First-principles data

Task: estimate the LAK result for WSiC₂ [P3m1, #156].
Answer: electronic DOS in a window of about ±0.2 eV centered on the Fermi energy 0.354 states/eV per atom

Q: What does DFT (r2SCAN) give for AgSbSSe [R3m, #160] (in the unit cell of AgAuSSe)?
A: The mean NN distance is 2.581 Å and the avg. NN distance at the Sb site (4 neighbors) is 2.777 Å.

Q: What does PET-MAD-S 1.6 (machine-learned potential) give for Mg2HgZnO4 [P4mm] (+3.6% shear strain between [110] and [001])?
A: The energy difference ΔE with respect to the unstrained lattice is 1.912 meV per atom and the τ is 1.476 GPa.

Q: What does RPBE give for hcp cadmium (under 8 GPa pressure)?
A: The basal-plane ρλ is 12.96 10⁻¹⁶ Ω m² and the ρλ product along [001] is 10.10 10⁻¹⁶ Ω m².

Task: estimate the DFT-LDA result for Fe2CoNi [Cmcm] (on the lattice of Fe2CoPd).
Answer: electronic DOS in a window of about ±0.2 eV centered on the Fermi energy 0.995 states/eV per atom, spin polarisation in the vicinity of the Fermi level -67.93 % and largest local spin magnetic moment μ_spin 2.746 μB

Q: What does GFN1-xTB (tight binding) give for wurtzite GaP [P63mc]?
A: The average volume per atom is 22.5 Å3/atom.
When GaP (F-43m) is measured, the volume is 20.24 Å³/atom (diffraction).

Q: What does DFT (PBEsol) give for cubic double perovskite Sr₂MnWO₆?
A: The electronic DOS in a window of about ±0.2 eV centered on the Fermi energy is 0.313 states/eV per atom, the spin polarisation in the vicinity of the Fermi level is 18.95 % and the largest local spin magnetic moment μ_spin is 3.474 μB.
As measured, Sr2MnWO6 (P21/c) has an ordered moment of 4.54 μB (for Mn, 2.4 K, neutron powder diffraction).

Q: What does rSCAN give for SrFe2P4O14 [P-1] (-3% biaxial strain in the (001) plane) (remark: not the ground state)?
A: The largest local spin magnetic moment μ_spin is 4.216 μB.